Computed values

compound & symmetry & case & method & remark & result & measured \\
\hline
In11TiW12O48 & Cmmm & - & r²SCAN+U & - & cell volume per atom 12.0 Å³ per atom & - \\
Cd2SiO4 & Fddd & - & HSE & - & calculated smallest direct band-gap energy E$_g$,dir 3.32 eV & - \\
InAl$_2$N$_3$ (indium aluminum nitride) & Cmc2$_1$ & element: N & r²SCAN & - & average N 1s screening shift 1.08 eV & - \\
Ba$_2$ZnSb$_2$ (barium zinc antimonide) & Ibam & temperature: 300, doping: 20 & scattering in proportion to the density of states in r²SCAN with spin-orbit coupling & - & thermoelectric power for 10²⁰ electrons/cm³ at room temperature assuming a relaxation time inversely proportional to the density of states -117 uV/K; S (p = 10²⁰ cm⁻³, T = 300 K, τ⁻¹ ∝ DOS) 60 uV/K & - \\
inverse perovskite Ti$_3$InN(100) slab & - & - & RPBE & - & RPBE-calculated hydrogen adsorption energy ΔE_H* -0.50 eV; OH adsorption energy (RPBE) -1.485 eV; E$_{ads}$(H) − E$_{ads}$(OH) (RPBE) 0.98 eV & - \\
B2 Ir2 La3 N3 & I4/mmm & - & r²SCAN & - & shear modulus 75 GPa; E 198 GPa & - \\
Mo3Ni3N & Fd-3m & - & r²SCAN+rVV10 & - & incompressibility 295 GPa & - \\
MnGa & P21 & - & r²SCAN & - & minimum anti-site pair energy 0.53 eV & - \\
Sc$_5$Te$_2$ (scandium telluride) & Cmcm & - & GGA-PBEsol & - & incompressibility 73 GPa & - \\
Ag2 S3 Se1 Si1 Zn1 & Cm & - & evGW0 from r²SCAN & - & E$_g$^dir (evGW₀) 2.48 eV & - \\
Au2CeIn & Fm-3m, cubic & - & r²SCAN & - & cell volume per atom 22.6 Å³ per atom & volume = 22.28 Å³/atom (diffraction) \\
Ag$_2$TaNbO$_6$ (silver tantalum niobium oxide) & P4/mmm & (001) facet & r²SCAN & may be polar & surface formation energy 1.46 J/m² & - \\
O5 Sb1 V1 & P2$_1$2$_1$2$_1$ & - & r²SCAN+U & - & crystallographic density D$_x$ 3.93 g/cc & - \\
Na3 Sb1 Te3 & P2$_1$3 & neutral vacancy on the Sb sublattice, Sb-rich limit & r²SCAN+rVV10 & - & defect formation energy 1.57 eV & - \\
Sc5GeS5 & C2/m & - & r²SCAN & - & cell volume per atom 19.9 Å³ per atom & - \\
S1 Te2 Y2(013) slab & Fddd & - & r²SCAN+rVV10 & - & surface formation energy 0.57 J/m² & - \\